First-principles data

PET-MAD-S 1.6 (machine-learned potential) gives monoclinic P1 Sb5 Sc6 (space group C2/m, monoclinic) a volume of 24.4 Å³/atom.

DFT-r2SCAN gives tetragonal In4 Ir1 Sc5 (space group P4/mmm, tetragonal) ((001) in-plane biaxial strain of -0.5%) a volume of 21.2 Å³/atom.

rev-vdW-DF2 gives Hf3Se4Te2 (space group C2/m) (at 0.5 GPa) a volume of 26.3 Å³/atom.

MACE-MPA-0 (machine-learned potential) gives rhombohedral Co1 Ni2 Pt1 Si8 (space group R-3m, rhombohedral) (pressure: 6 GPa) a volume of 13.6 Å³/atom.

PET-OMat-S+D3(BJ) (machine-learned potential) predicts that Mg3S2Se (space group P-4m2) has a volume of 23.4 Å³/atom.

PET-MAD-S 1.6 (machine-learned potential) gives rhombohedral Cd3 Mg1 Se4 (space group R3m, rhombohedral) a volume of 28.2 Å³/atom.

DFT (LDA) gives trigonal As2 Be1 Ge1 Na2 (space group P3m1, trigonal) a volume of 20.3 Å³/atom.

DFT-PBEsol gives monoclinic Au4 Hf2 Pd3 (space group C2/m, monoclinic) (under uniaxial strain of +1.6% in the [010] direction) a volume of 16.6 Å³/atom.

PET-OMat-S (machine-learned potential) gives tetragonal Cu1 Mo1 O4 (space group P4/nbm, tetragonal) a volume of 10.9 Å³/atom. Experimentally, Cu1 Mo1 O4 (P-1) has a volume of 11.13 Å³/atom (diffraction).

r2SCAN+D3(BJ) gives triclinic C10H14O4Pt (space group P-1, triclinic) a volume of 9.1 Å³/atom. In the lab, it shows a volume of 9.54 Å³/atom (200 K, diffraction).

PET-OMat-S (machine-learned potential) gives KNa2P (space group Pmmn) a volume of 28.8 Å³/atom.

DFT-HSE06 predicts that Ni2Au2In5Bi (space group P3m1) (remark: doubtful: it relaxed to a cell whose proportions differ from the given one's by over 8%) has a volume of 21.0 Å³/atom.

SevenNet-0 (machine-learned potential) gives YNi4B (space group P6/mmm) (at 7.5 GPa) a volume of 11.9 Å³/atom.

optPBE-vdW gives tetragonal Pb1 Se5 Zn4 (space group I4/mmm, tetragonal) a volume of 22.3 Å³/atom.

rev-vdW-DF2 gives trigonal Mo1 Pt2 Se3 Te3 (space group P3m1, trigonal) a volume of 23.2 Å³/atom.

DFT-r2SCAN gives orthorhombic C1 Cr1 N2 V2 (space group Fmmm, orthorhombic) (remark: doubtful) a volume of 8.9 Å³/atom.

DFT-PBEsol gives tetragonal Pt8 V1 (space group I4/mmm, tetragonal) a volume of 14.7 Å³/atom.

DFT-r2SCAN predicts that monoclinic Ge4 S1 Se2 Te1 (space group P2/m, monoclinic) has a volume of 22.7 Å³/atom.

DFT-PBEsol predicts that hexagonal Co3 Ir3 W2 (space group P-6m2, hexagonal) ((11-20) in-plane biaxial strain of -0.75%) has a volume of 12.9 Å³/atom.

PBEsol+D3(BJ) gives trigonal Ag1 F6 Rb1 Si1 (space group P312, trigonal) a volume of 16.6 Å³/atom.

DFT-r2SCAN gives monoclinic Pb7 Si1 Sn2 (space group Cm, monoclinic) a volume of 38.0 Å³/atom.

rVV10 predicts that trigonal Hf1 Mo1 Se3 Te1 (space group P3m1, trigonal) has a volume of 24.6 Å³/atom.

rev-vdW-DF2 gives tetragonal Cu1 H4 N1 Te4 W1 (space group I-4, tetragonal) a volume of 20.6 Å³/atom.

DFT-PBEsol predicts that InGaNSb (space group P3m1) has a volume of 21.3 Å³/atom.